| Formula | Space group | System | Method | K0 [GPa] | experiment |
|---|---|---|---|---|---|
| YCu₂GeSi | I4mm | - | r2SCAN | 118 | - |
| GdRh₂S | Cmcm | - | r2SCAN | 108 | - |
| LuSF | P4/nmm | - | PBE | 110 | - |
| FeVS₂ | P-3m1 | - | r2SCAN | 97 | - |
| NaPt2AlO6 | C2/m | - | r²SCAN+rVV10 | 69 | - |
| wolframite-type magnesium tungstate | P2/c | - | r²SCAN+U | 150 | bulk modulus = 160 GPa (wolframite, powder, high-pressure x-ray diffraction) |
| ThNiSn | Pnma | - | r2SCAN | 97 | - |
| WReOs2B2 | P3m1 | - | r2SCAN | 371 | - |
| PrOs2 | Fd-3m | - | PBE | 192 | - |
| Ti3Ta3Si2B | P-62m | no spin | r2SCAN | 187 | - |
| YRh₃ | R-3m | - | PBE | 166 | - |
| Pt₅CuGa₂ | I4/mmm | spin-unpolarized | r2SCAN | 227 | - |
| Ca3Ni2Be2P4 | P-3m1 | - | r2SCAN | 91 | - |
| LiLuPb | P63mc | - | r2SCAN | 56 | - |
| CaPrCoO₄ | I4mm | - | r²SCAN+U | 175 | - |
| K₂TcBr₆ | Fm-3m | - | r²SCAN+rVV10 | 19 | - |
| Hf₂B₂C | R-3m | - | PBE | 239 | - |
| BaLu₃ZrN₅ | P2₁/m | - | r2SCAN | 160 | - |
| Y₂ScCu₃Al₃ | Amm2 | - | r2SCAN | 92 | - |
| lithium beryllium phosphate | I-4 | - | r2SCAN | 81 | - |
| BaNdMo₂O₆ | P4/mmm | spin-unpolarized | PBE | 185 | - |
| AlMoO₄ | Cmmm | - | r²SCAN+U | 246 | - |
| Pd₆Al₂Ge | P-62m | - | r2SCAN | 164 | - |
| L12 TiCo3 | Pm-3m | - | r2SCAN | 201 | - |